First-principles data

LiMgSb [P63mc]; r²SCAN+rVV10; volume: 24 A^3/atom
Ti4Al3Si5 [Amm2]; DFT-r2SCAN; volume: 15 A^3/atom
triclinic Na14Cd3Sb4O20 [P1, triclinic]; DFT-r2SCAN; volume: 12 A^3/atom
tetragonal Ag3Mg8InGa4Se16 [P-4m2, tetragonal]; HSEsol; volume: 26 A^3/atom
hexagonal Au5Al6O12 [P-62m, hexagonal]; DFT-r2SCAN; volume: 11 A^3/atom
triclinic Mg7Be7Al3Si16P31 [P1, triclinic]; LAK; volume: 19 A^3/atom
Bi2Se [P-3m1]; r²SCAN+rVV10; volume: 32 A^3/atom
monoclinic LiCuSi2B12 [C2/m, monoclinic]; DFT-r2SCAN; volume: 9 A^3/atom
spinel cadmium aluminum oxide [Fd-3m, cubic]; r²SCAN+rVV10; volume: 10 A^3/atom
rhombohedral Ni2GaGeSi2 [R3m, rhombohedral]; DFT-r2SCAN; volume: 14 A^3/atom
V13O14 [P-1]; DFT-r2SCAN; volume: 10 A^3/atom
rhombohedral Sc2SbSe [R-3m, rhombohedral]; DFT-PBEsol; volume: 22 A^3/atom
Tl2TiO3 [Pnma]; DFT-r2SCAN; volume: 19 A^3/atom
orthorhombic Y5InAs4 [Cmcm, orthorhombic]; DFT-r2SCAN; volume: 25 A^3/atom
rhombohedral GeOs4Te7 [R3, rhombohedral]; DFT-r2SCAN; volume: 22 A^3/atom
rhombohedral NaLiBi2Se4 [R-3m, rhombohedral]; r²SCAN+rVV10; volume: 25 A^3/atom
triclinic GdAg7Mn7InF48 [P1, triclinic]; r²SCAN+U; volume: 13 A^3/atom
monoclinic Li2HgGaAlS5 [C2, monoclinic]; DFT-r2SCAN; volume: 21 A^3/atom
orthorhombic ZnBe2S3 [Imm2, orthorhombic]; r²SCAN+rVV10; volume: 16 A^3/atom
pseudobrookite magnesium dititanate; DFT-HSE06; volume: 11 A^3/atom; vs experiment: volume 11.37 Å³/atom (diffraction)
monoclinic OsSbTe [P21/c, monoclinic]; r²SCAN+rVV10; volume: 22 A^3/atom
tetragonal Ag22Cu8TiTa8MoTe40 [P-4, tetragonal]; DFT-r2SCAN; volume: 31 A^3/atom
triclinic K12(AsO5)(AsO4)3 [P1, triclinic]; r²SCAN+rVV10; volume: 17 A^3/atom
tetragonal iron orthotantalate [I41md, tetragonal]; DFT-HSE06; volume: 11 A^3/atom